Calculated properties

Compound, Symmetry, System, measured, Method, Remark, Result
K2SrTa2O7, I4/mmm, -1% uniaxial strain along [110], "unstrained K2SrTa2O7 (I4/mmm): band gap 3.8 eV (powder, diffuse reflectance)", DD-RSH-CAM, -, calculated band-gap energy 5.18 eV
Nb2Pt, "I4/mcm, #140", -, -, revTPSS, -, density of states within about 0.2 eV of the Fermi energy 0.942 states/eV per atom
AlInS3, "R3c, #161", "ε_biax = +2% in the (0001) plane, all other strains zero", -, GW (G0W0@PBE), -, calculated Eg (direct) 2.323 eV
MgZn8, I4/mmm, -, -, DFT (PBEsol), -, mean atomic volume 14.8 Å3/atom
HfMgTi2As2, I4mm, -, -, r2SCAN meta-GGA, -, Hill-averaged shear modulus GH 48.24 GPa; Young's modulus (Voigt–Reuss–Hill average) 126.8 GPa; second-order elastic constant C11 135.1 GPa; second-order elastic constant C12 88.96 GPa; second-order elastic constant C13 97.43 GPa; second-order elastic constant C33 214.4 GPa
Ag6AsPSe8, "Pm, #6", -, -, HSE06 hybrid DFT, "doubtful: the cells may differ in a second way, such as a distortion that only some of them made, so their differences needn't come from the stated change", calculated band-gap energy 1.11 eV
As2CaLaPd2, "P-3m1, #164", "ε_biax = -2.25% in the (0001) plane, all other strains zero", -, r2SCAN meta-GGA, -, density of states within about 0.2 eV of the Fermi energy 0.222 states/eV per atom; E_strained − E_unstrained 20.66 meV/atom; mean in-plane stress (negative in compression) -7.044 GPa
Ag2CaSiSSe3, Cm, -, -, HSE06 hybrid DFT, -, average electron effective mass 0.21 m_e
4BS (O8Pb5S), -, under biaxial strain of +1% in the (001) plane, -, DFT (PBEsol), without LO-TO splitting, highest optical phonon frequency at Γ 1058 1/cm
Br6HfHg3Se2, "P21/c, #14", -, -, AM05, doubtful, direction-averaged hole mass mh (harmonic mean) 2.389 m_e
AlBaBr6, "Fm-3m, #225", at a pressure of 1.5 GPa, -, r2SCAN meta-GGA, -, lattice parameter along the a axis 11.06 Å; density 3.157 g/cm³; mean distance to the closest neighbouring atom 2.526 Å; smallest first-neighbour distance of bromine 2.446 Å; first-shell Br bond distance (max.) 2.446 Å; relative volume variation -6.507 %
AsLuO6Sr2, "C2/m, #12", at the lattice parameters of Sr2LuSbO6, -, MACE-MPA-0 (machine-learned potential), -, bulk elastic modulus 97 GPa
AlCu2Ga5Ir2Ni2, "I4mm, #107", -, -, DFT (PBEsol), -, calculated band-gap energy 0.00 eV
Au5Mo, "Cmmm, #65", -, -, r2SCAN meta-GGA, not the ground state, ΔHf 0.23 eV/atom
CrFrSe2, "R-3m, #166", -, -, HSE06 hybrid DFT, -, lattice parameter along the a axis 3.923 Å; c-axis length 24.42 Å; density 6.629 g/cm³; mean distance to the closest neighbouring atom 2.852 Å
BaCu3O4, "Cmmm, #65", +0.75% strain applied along the [001] axis, -, HSE06 hybrid DFT, doubtful, magnetic moment 0.12 μB per atom
Ba3Ga2Ge2, "Immm, #71", -, -, DFT (PBEsol), -, ΔHf -0.60 eV/atom
Ni5Pt, "P-62m, #189", -, -, LDA (VWN), -, magnetic moment 0.58 μB per atom
Ge2Pt2Zn, "P-3m1, #164", -, -, r2SCAN meta-GGA, -, density of states within about 0.2 eV of the Fermi energy 0.392 states/eV per atom; second-order elastic constant C11 84.97 GPa; second-order elastic constant C12 209.5 GPa; second-order elastic constant C13 124.3 GPa; second-order elastic constant C33 178.2 GPa; second-order elastic constant C44 11.81 GPa
C2NTi3, "Immm, #71", at a pressure of 9 GPa, -, r2SCAN meta-GGA, -, first-shell C bond distance (max.) 2.132 Å; relative volume variation -3.043 %
AlGaPd2Sr, "I-4m2, #119", -, -, MACE-MPA-0 (machine-learned potential), -, mean atomic volume 20.7 Å3/atom
Hg2CuTi-type FeGaTi2, -, +1.2% strain applied along the [111] axis, -, PET-OMat-S (machine-learned potential), -, E_strained − E_unstrained 0.964 meV/atom; uniaxial normal stress (compression negative) 1.835 GPa
AlGeS3, "P-31m, #162", -, -, HSE06+D3(BJ), -, calculated Eg (direct) 2.675 eV
CdN2Si, "I-42d, #122", -, -, r2SCAN meta-GGA, -, mean atomic volume 11.8 Å3/atom
NbSSe, "P3m1, #156", -, -, rev-vdW-DF2, -, ΔHf -1.02 eV/atom
Co3CuNi3Pt, "Fmmm, #69", -, -, MACE-MPA-0 (machine-learned potential), without LO-TO splitting, highest optical phonon frequency at Γ 253 1/cm
InTe2, "P-3m1, #164", -, -, HISS, -, elastic-constant Debye temperature TD 133.2 K
GeO8Pb2Zn2, "C2/m, #12", -, -, DFT (PBEsol), -, mean atomic volume 13.3 Å3/atom
Hf3Pd2Al3, P-62m, -2% uniaxial strain along [1-100], -, r2SCAN-L, -, calculated band-gap energy 0.00 eV
C2H12B2N2, P21/c, -, -, TASK, -, average electron effective mass 1.61 m_e
Cr3Re4, "I4/mmm, #139", at the lattice parameters of Cr3Mn4, -, optPBE-vdW, -, density of states within about 0.2 eV of the Fermi energy 0.863 states/eV per atom
Co3Ni4Pd, "C2/m, #12", at a pressure of 5 GPa, -, PBEsol+DMFT, -, maximum PM-phase persistent d-shell moment 1.216 μB; largest instantaneous d-shell magnetic moment 1.733 μB; mass enhancement factor 2.594